DFT results

At the PBE0 level, a phosphorus dopant on a carbon site (next to 1 Si and 3 Ti) in TiSiC₂ (P6₃mc, no. 186) (1-in-16 replacement) (remark: doubtful) shows a calculated max. energy gap near EF of 1.398 eV. Measurements on Sn (Fd-3m) find a volume of 34.19 Å³/atom (diffraction). According to LDA, alpha-elemental tin (Fd-3m, no. 227) has a V/N of 33 Å³ per atom. At the PBEsol level, Li₂NbO₂ (P-3m1, no. 164) shows a unit cell dimension a of 2.945 Å, a cell parameter along the c axis of 5.882 Å, a calculated density of 5.217 g/cc, a mean nearest-neighbour distance of 1.908 Å and an average distance from Nb to its 6 nearest neighbors of 2.290 Å. According to PBEsol+U, PrYH6 (P4/mmm) has a V/N of 9 Å³ per atom. At the r²SCAN+D3(BJ) level, HfVSi4 (Pm) shows a V/N of 14 Å³ per atom. According to PBE, In₆N₅P (Cm, no. 8) has a unit cell dimension a of 13.58 Å, a unit cell dimension b of 3.654 Å and a cell parameter along the c axis of 8.751 Å. According to HSE06@PBE, a sheet of Sn₆TeSSe₁₀ (remark: doubtful) has an ionization energy of 6.3 eV. In the lab, La2O3 (P-3m1) shows an electron affinity of 1.9 eV. According to HSE06@PBE, the (0001) surface of hexagonal La2O3 (P-3m1) (18.1 Å film) has an electron affinity of 1.0 eV. At the PBE level, the (10-10) surface of KAgBr2 (P-3m1) (14.7 Å film) shows a calculated band gap of 2.1 eV. According to PBEsol, the TiWTaC₃ (11-20) surface (P3m1, no. 156) (film thickness 6.2 Å) has a mean nearest-neighbour distance of 2.066 Å, a film thickness (nucleus to nucleus) of 4.745 Å and a shortest interatomic contact of 2.010 Å. Experimentally, HfN (Fm-3m) has a volume of 11.53 Å³/atom (diffraction). At the PBE level, rock-salt HfN (Fm-3m) shows a V/N of 12 Å³ per atom. At the HSE06@PBE level, a sheet of Ga₃Se₂S (Cm, no. 8) (layer count 2) (remark: doubtful) shows an electron affinity of 3.8 eV. In the lab, HfTiO4 (orthorhombic, Pbcn) shows an optical gap of 3.42 eV (film, annealed, indirect allowed transition, XPS Hf:Ti 0.38:0.62, optical absorption). According to HSE03, the hafnium titanate (100) surface (I-4m2, no. 119) (film thickness 5.8 Å) has a calculated band gap of 3.8 eV. According to PBE, Ga₆P₅As (C2, no. 5) has a calculated band gap of 1.3 eV. According to r2SCAN, a neutral C vacancy (next to 2 Al, 2 Hf and 2 Zr) in HfZr2AlC4 (Pmmm) (32-atom cell) has a mean radial shift ⟨Δr⟩ of the defect's first neighbours (negative if inward) of 0.166 Å and a displacement d_max of the most displaced host atom of 0.242 Å. Experimentally, TiO2 (P42/mnm) has an ionisation energy of 7.36 eV (single crystal, (001) face, photoelectron spectroscopy). According to PBEsol, the bronze-phase titanium(IV) oxide (001) surface (film thickness 18.8 Å) has an ionization energy of 7.0 eV. According to PBE, the (001) surface of Ni (Fm-3m) (15.6 Å film) has a DOS near EF (about ±0.2 eV) of 1.615 states/eV per atom, a near-EF spin polarization of -79.44 % and a highest spin moment of any atom of 0.731 μ_B. According to PBEsol, In substituting for Ga in GaP (R-3m) (1 in 26) has an energy of substitution of 0.5 eV. At the PBE level, the tantalum(V) oxide (010) surface (Cmmm, no. 65) (film thickness 6.6 Å) shows a mean nearest-neighbour distance of 1.941 Å, a film thickness (nucleus to nucleus) of 4.547 Å and a shortest interatomic contact of 1.892 Å. At the r2SCAN level, a neutral S vacancy (site 1 of 2) in a sheet of Ga4TeSeS2 (32-atom cell) (remark: doubtful) shows an electron affinity of 4.6 eV. According to LDA, neutral hydrogen in an interstitial position in TiMoS₃Se (P3m1, no. 156) (24-atom simulation cell, with respect to the elemental phases) has a defect formation energy of -0.4 eV. According to LDA, the RuCoSi₂ (100) surface (P2₁, no. 4) (film thickness 4.6 Å) (remark: doubtful) has a workfunction of 4.8 eV. According to r2SCAN, CuAg₇Cd₄ (P-3m1, no. 164) (remark: doubtful: it includes the strain energy of another functional's geometry) has an energy of mixing ΔE_mix (reference states: Cu₂Cd and Ag₂Cd, both in space group P63/mmc) of 5.500 meV per atom. According to PBE, a palladium dopant on a platinum site (6-fold site) in RbKPt₄Se₆ (R3m, no. 160) (1-in-8 replacement) has a unit cell dimension a of 7.545 Å, a cell parameter along the c axis of 20.21 Å, an average nearest-neighbor distance at the 6-coordinate dopant site of 2.555 Å and a volume change per atom of -0.057 %. According to PBE, Zr₃SiGe₂N₈ (C2, no. 5) has a V/N of 13 Å³ per atom. According to WC, a neutral Al-on-As antisite (next to 3 Al and 1 Ga) in GaAl2PAs2 (P3m1) (under +1.5% of biaxial strain in the (0001) plane (on the ordered crystal's own axes), 24-atom cell, from the pure elements) (remark: doubtful: it includes the strain energy of another functional's geometry) has a defect formation energy of 3.0 eV. Experimentally, undoped SiO2 (amorphous, fused silica) has a band gap of 9.0 eV (298 K). According to HSE06@PBE, a neutral native oxygen interstitial in α-cristobalite silicon(IV) oxide (24 atoms per supercell) has a calculated max. energy gap near EF of 6.859 eV and a calculated occupied-unoccupied gap of 6.859 eV. According to PBEsol, the (110) surface of Si3Ge2C3 (Fmm2) (4.7 Å film) has an electron affinity of 4.4 eV. At the PBEsol level, BaSrBi (I4/mmm) shows a V/N of 40 Å³ per atom. As measured, InP (F-43m) has a surface energy of 0.86 J/m² (single crystal, (110) face, indentation bend fracture). At the PBE level, the wurtzite indium monophosphide (10-10) surface (film thickness 10.9 Å) shows an E_surf of 0.5 J m⁻². At the PBEsol level, a (0001) film of copper (about 10 Å thick, with cobalt in place of the outermost copper) shows a calculated band gap of 0.0 eV. According to PBE+D3(BJ), HfPt₂Se₅Te (Cm, no. 8) has a heat of formation of -0.6 eV atom⁻¹.